DFT results

crystal  symmetry  case  method  remark  result  experiment
nickel indium antimonide (Ni₃In₂Sb₂)  Cm  (010) slab, 6.1 Å film  DFT (LDA)  -  DOS near EF (about ±0.2 eV) 0.624 states/eV per atom  -
cadmium lead selenide (CdPbSe₂)  P4/mmm  -  DFT-PBE  -  DOS near EF (about ±0.4 eV) 0.161 states/eV per atom; Hill shear modulus 24.56 GPa; Young's modulus (Voigt–Reuss–Hill average) 63.42 GPa; mixing enthalpy with respect to Fm3̄m PbSe and Fm3̄m CdSe 46.73 meV per atom; isotropic Poisson ratio (VRH) 0.291; polycrystalline P-wave velocity 3.367 km/s  -
tin sulfide (SnS)  Pnma  (010) slab, 8.0 Å film  HSE06@PBE  -  theoretical energy band gap 1.67 eV  bulk SnS (orthorhombic, Pnma): band gap 1.07 eV (ceramic)
hafnium zirconium nitride (HfZrN₂)  P6̄m2  -  DFT-r2SCAN  -  ΔEf -1.89 eV atom⁻¹  -
ScSbSe₂Te  R3m  two-dimensional (2D) nanosheet, 2 layers  PET-OMat-S+D3(BJ) (machine-learned potential)  -  cleavage energy 0.51 J m-2  -
SnCs₂Br₂I₄  I4/mmm  (101) slab, 13.6 Å film  HSE06@PBE  -  CBM depth below vacuum 4.93 eV  -
NbWS3Se  Cm  -  SevenNet-l3i5 (machine-learned potential)  doubtful: it includes the strain energy of another functional's geometry  ΔEf -0.83 eV atom⁻¹  -
α-SnO  P4/nmm  two-dimensional (2D) nanosheet, 3 layers  PBE+D3(BJ)  -  CBM depth below vacuum 3.83 eV  SnO (P4/nmm): electron affinity 3.8 eV (printed film about 4 nm thick, UPS)
rock-salt YAs  Fm-3m  Te substituting for As, 1 in 16  DFT-r2SCAN  -  DOS near EF (about ±0.4 eV) 0.118 states/eV per atom  -
Li-Cu-Cd compound LiCu₂Cd  P6₃/mmc  (101̄0) slab, 7.3 Å film  PET-MAD-S 1.6 (machine-learned potential)  -  γ_surf 1.31 J m-2  -
MoWSe₃S  P3m1  -  r²SCAN+rVV10+SOC  -  theoretical widest DOS gap near the Fermi level EF 0.757 eV; theoretical energy of the lowest unoccupied state relative to the highest occupied state 0.757 eV  -
lead cadmium sulfide (Pb₃CdS₄)  R3̄m  (112̄0) slab, 8.2 Å film  DFT-HSE06  -  CBM depth below vacuum 3.07 eV  -
PaC2  I4/mmm  (001) surface, 12.2 Å film  DFT-PBEsol  -  DOS near EF (about ±0.2 eV) 0.904 states/eV per atom  -
LuF3  P-3m1  (10-10) surface, 6.7 Å film  DFT-PBE  -  CBM depth below vacuum 2.03 eV  -
wurtzite AlSb  P6₃mc  (101̄0) slab, 11.3 Å film  DFT (LDA)  -  CBM depth below vacuum 4.04 eV  AlSb (zincblende, F-43m): electron affinity 3.65 eV
Ag₃ClF₂  I4/mmm  -  DFT-PBE  -  average volume per atom 18.0 Å3/atom  -
3C-SiC  -  Si_C× center, 54-atom cell  DFT-r2SCAN  -  mean outward relaxation of the nearest neighbours around the defect 0.236 Å; greatest distance moved by any host atom 0.236 Å  -
Cu-Al compound CuAl₃  P4/mmm  V_Cu× center, 32-atom cell  DFT (LDA)  doubtful  DOS near EF (about ±0.4 eV) 0.366 states/eV per atom  -
4H-SnS₂  P6₃mc  two-dimensional (2D) nanosheet, 3 layers  HSE06@PBE  -  theoretical energy band gap 2.10 eV  bulk SnS2 (4-layer polytype, P63mc): band gap 2.22 eV (optical absorption)
SiS₂  P4₂/nmc  two-dimensional (2D) nanosheet, 4 layers  PBE+D3(BJ)  -  ionization energy 5.53 eV  -
zirconium nitride (ZrN)  P6₃/mmc  -  DFT-PBE  doubtful  mean magnitude of the group velocity on the Fermi surface 4.874 10⁵ m/s  -
magnesium cadmium zinc oxide (MgCd₃Zn₄O₈)  P3m1  Ni_Zn center (site 2 of 2), 25% Ni  DFT-PBEsol  -  a-axis length 6.715 Å; lattice parameter c 5.454 Å; ⟨d⟩ from the doped site to its 4 NNs 1.950 Å; change in cell volume per atom -0.626 %  -
HgCd₂SeTe₂  P3m1  -  Stillinger-Weber (force field)  -  bulk modulus K 46 GPa  -
Sc2Pb  P63/mmc  (10-10) surface, 8.9 Å film  DFT-PBE  -  average distance from each atom to its closest neighbor 3.009 Å; slab thickness between the outermost nuclei 7.462 Å; minimum atomic pair distance r_min 2.967 Å  -